formula, space group, measured, functional, average volume per atom [A^3/atom]
K2Cu3Ge5O14, P-1, -, DFT-r2SCAN, 13.6
Tl3MnCl7, P4/mbm, -, r²SCAN+U+rVV10, 26.6
Rb2AcOsO6, Fm-3m, -, DFT-r2SCAN, 16.5
La2NiCu3, Pmm2, -, DFT-r2SCAN, 20.2
CaAgGe2, Pnma, -, DFT-r2SCAN, 21.3
AuIn2Ga2, P4/mbm, -, DFT-r2SCAN, 21.3
ScRh6As4, P-6m2, -, DFT-r2SCAN, 15.2
C13H11Cl2NO4, P-1, -, r²SCAN+rVV10, 10.2
Rh5SnB2, Immm, -, DFT-r2SCAN, 13.0
Zr15VO32, P1, -, r²SCAN+U, 11.7
K2Mg2S3, C2/c, -, r²SCAN+rVV10, 25.2
Sc4Mg3Ga, P4/mmm, -, DFT-r2SCAN, 22.0
Fe3Pt, Fm-3m, Fe3Pt (Pm-3m): volume 14.49 Å³/atom (diffraction), DFT-r2SCAN, 13.0
Ac2MnNpO8, P-1, -, DFT-r2SCAN, 15.3
U2VSe6, C2/m, -, r²SCAN+rVV10, 27.7
GaTi5Se8, P1, -, DFT-r2SCAN, 21.7
ordered Ba0.625Sr0.375, Cmmm, -, DFT-r2SCAN, 63.4
NaLi6BiO6, R-3m, -, DFT-r2SCAN, 10.4
Ba2EuBiO6, P-1, -, DFT-r2SCAN, 16.3
C13H16N2O4, P-1, -, r²SCAN+rVV10, 8.7
NaTl2CuF8, P-1, -, DFT-r2SCAN, 13.8
Hf3V4Fe2, P-1, -, DFT-r2SCAN, 15.5
RbBrF2, P63/mmc, -, DFT-r2SCAN, 27.0
PbIn2CrF8, P-1, -, r²SCAN+U, 15.5